Compound  Symmetry  Functional  Formation energy [eV/atom]  observed
K₃AsS₃  P2₁3  HSE06  -1.04  -
RbPO₃  Pnma  HSE06+D3  -2.41  RbPO3 (P21/c): formation enthalpy -1237 kJ/mol (298.15 K, National Bureau of Standards evaluation of decomposition pressures)
ScSbSe₃  P2₁/m  r²SCAN+D4  -1.11  -
Ta5W  C2/m  r²SCAN+rVV10  -0.04  -
AgMg₂GaS₄  I4̄2m  r²SCAN  -1.14  -
Zr₂Nb₂C₃  C2/m  r²SCAN  -0.84  -
V₂Al₃  C2/m  r²SCAN  -0.29  -
AgHgSeF  Pmma  r²SCAN  -0.73  -
Ca₄SiO₆  R3̄c  r²SCAN  -3.13  -
Nb₃Al₃C  Fd3̄m  r²SCAN  -0.51  -
GeV₃O₉  P42₁2  r²SCAN+U  -2.17  -
AlN  F-43m  r²SCAN+rVV10  -1.65  AlN (hexagonal, P63mc): formation enthalpy -318 kJ/mol (298 K)